Calculated properties

KAsF6 in R-3m, (11-20) surface, 11.2 Å film by HSE06 hybrid DFT → calculated minimum vertical band gap 8.158 eV
Sr2Pd2Zn3 in C2/m by DFT (PBEsol) → softest optical mode frequency at q = 0 (negative if unstable) 68.42 1/cm
Pd6NiCu in P4/mmm, nickel-site aluminum (Al_Ni), on 1 of 4 sublattice sites by r2SCAN meta-GGA → cell length a 3.843 Å, c-axis lattice parameter 7.661 Å, mean distance between the dopant and its 12 nearest neighbours 2.708 Å, atomic volume change ΔΩ/Ω_0 0.378 %
CoPdP in P4/nmm, cobalt-site rhodium (Rh_Co), on 1 of 8 sublattice sites by r²SCAN+rVV10 → substitution energy E_sub -0.13 eV
Zr2MoRh(110) in Fm-3m, d_slab = 4.6 Å by DFT (PBEsol) → surface energy γ 2.09 J/m2
FeSi2 (iron disilicide) in Cmce, iron-site hafnium (Hf_Fe) (site 2 of 2), on 1 of 16 sublattice sites by r²SCAN+rVV10 → calculated widest band gap in the vicinity of the Fermi level 0.557 eV, calculated energy separation between the highest filled and lowest empty states 0.557 eV; vs measured: undoped FeSi2 (beta (orthorhombic), Cmce): band gap = 0.81 eV (single crystal, 70 K, optical transmission)
Sc4Pd2AuGa in R-3m by HSE06 hybrid DFT → calculated energy gap 0.00 eV
Rb4IrO4 in C2/m by HSE03 (remark: doubtful) → reciprocal of the direction-averaged inverse hole effective mass 7.482 m_e